{"compound": "KCuP2S6", "space_group": "P1", "method": "r²SCAN", "formation energy per atom [eV per atom]": -0.55}
{"compound": "MgTa3C4", "space_group": "R-3m", "method": "r²SCAN", "formation energy per atom [eV per atom]": -0.43}
{"compound": "CsPaO3", "space_group": "Pm-3m", "method": "HSE06", "net magnetization [μB per atom]": 0.00}
{"compound": "SmRhIn2", "space_group": "Cmcm", "method": "r²SCAN", "remark": "4f moments left out", "net magnetization [μB per atom]": 0.00}
{"compound": "RbBe2F5", "space_group": "R3", "method": "r2SCAN+rVV10", "formation energy per atom [eV per atom]": -3.44}
{"compound": "Cs2TlTaS4", "space_group": "Aem2", "method": "r2SCAN+rVV10", "mean atomic volume [Å3/atom]": 33.1}
{"compound": "Ni5Al3Si2", "space_group": "P4/mmm", "method": "PBE", "mean atomic volume [Å3/atom]": 11.7}
{"compound": "hexagonal CsNiF3", "method": "r²SCAN", "mean atomic volume [Å3/atom]": 17.5, "experiment": "volume = 17.60 Å³/atom (diffraction)"}